First-principles data

At the DFT-r2SCAN level, rhombohedral SrTiO3 (STO) [R-3] shows a mean atomic volume of 13.2 Å³/atom. When SrTiO3 (Pm-3m) is measured, the volume is 11.85 Å³/atom (diffraction).

At the PET-OMAD-S (machine-learned potential) level, rhombohedral Ga6NP4As [R3] shows a mean atomic volume of 18.7 Å³/atom.

According to DFT-r2SCAN, CoCu3Al5 [I-4m2] (remark: doubtful) has a mean atomic volume of 15.3 Å³/atom.

At the DFT-r2SCAN level, tetragonal MgIrZn [I4mm] shows a mean atomic volume of 14.8 Å³/atom.

At the MACE-MPA-0 (machine-learned potential) level, tetragonal Fe5B2Ga [I4/mcm] shows a mean atomic volume of 10.1 Å³/atom.

At the DFT-PBEsol level, hexagonal TbB2 (terbium diboride) [P6/mmm] shows a mean atomic volume of 11.4 Å³/atom. In experiments on TbB2 (P6/mmm), the volume is 12.20 Å³/atom (diffraction).

At the DFT-r2SCAN level, tetragonal In3P2Sb [I-4m2] shows a mean atomic volume of 28.7 Å³/atom.

At the DFT-r2SCAN level, hexagonal Sc3RhCu2Al3 [P-62m] shows a mean atomic volume of 16.8 Å³/atom.

At the PET-OMat-S (machine-learned potential) level, Pb5Se4Te [Immm] shows a mean atomic volume of 31.1 Å³/atom.

At the PET-MAD-S 1.6+D3(BJ) (machine-learned potential) level, Cu2HgSnTe4 [Fmm2] shows a mean atomic volume of 29.8 Å³/atom.

According to HSEsol, tetragonal Ti2MoPt [P4/mmm] has a mean atomic volume of 15.1 Å³/atom.

At the DFT-PBEsol level, HfCoNiZn [F-43m] shows a mean atomic volume of 13.2 Å³/atom.

According to DFT (LDA), chalcopyrite zinc germanium phosphide [I-42d] has a mean atomic volume of 19.2 Å³/atom. Measurements on it find a volume of 20.05 Å³/atom (diffraction).

According to PET-OMat-S (machine-learned potential), Co4Pd [P-3m1] has a mean atomic volume of 11.9 Å³/atom.

According to DFT-PBEsol, NaHF2 [Pnnm] has a mean atomic volume of 11.2 Å³/atom. Measurements on NaHF2 (R-3m) find a volume of 11.98 Å³/atom (diffraction).

According to DFT-PBEsol, tetragonal Hf8Si [I4/mmm] has a mean atomic volume of 20.3 Å³/atom.

At the DFT-PBEsol level, tetragonal PdNi4 [I4/mmm] shows a mean atomic volume of 11.3 Å³/atom.

At the PET-OMAD-S (machine-learned potential) level, tetragonal CaSc2In3 [P4/mmm] shows a mean atomic volume of 23.4 Å³/atom.

At the DFT-HSE06 level, trigonal CsScMnBr6 [P312] shows a mean atomic volume of 38.4 Å³/atom.

According to DFT-PBEsol, Bi3Sb5O14 [P1] has a mean atomic volume of 15.0 Å³/atom.

According to DFT-PBEsol, rhombohedral BaLa3 [R-3m] has a mean atomic volume of 37.3 Å³/atom.

According to DFT-PBEsol, orthorhombic B3AlNP3 [Amm2] has a mean atomic volume of 11.7 Å³/atom.

According to DFT-PBEsol, Ce2O2S [P-3m1] has a mean atomic volume of 17.6 Å³/atom.

At the BEEF-vdW level, orthorhombic Au3In5Sb [Imm2] shows a mean atomic volume of 26.5 Å³/atom.

At the DFT-r2SCAN level, orthorhombic MgTi4N5 [Immm] shows a mean atomic volume of 9.5 Å³/atom.

At the DFT-r2SCAN level, monoclinic Nb10AgAu [C2/m] shows a mean atomic volume of 17.8 Å³/atom.

At the DFT-PBEsol level, tetragonal MgRh3In2 [P4/mmm] shows a mean atomic volume of 15.7 Å³/atom.

According to Stillinger-Weber (force field), rhombohedral HgZn4S2Te3 [R3m] has a mean atomic volume of 25.7 Å³/atom.

At the DFT-PBEsol level, monoclinic Mg4SnTe4Se [Cm] shows a mean atomic volume of 33.3 Å³/atom.

According to DFT-r2SCAN, monoclinic Mg4SnSe2STe2 [Pm] has a mean atomic volume of 23.5 Å³/atom.

According to DFT-HSE06, Ba3Se2Po [P-3m1] has a mean atomic volume of 39.5 Å³/atom.

According to DFT-PBEsol, orthorhombic Al2BAs3 [Imm2] has a mean atomic volume of 19.5 Å³/atom.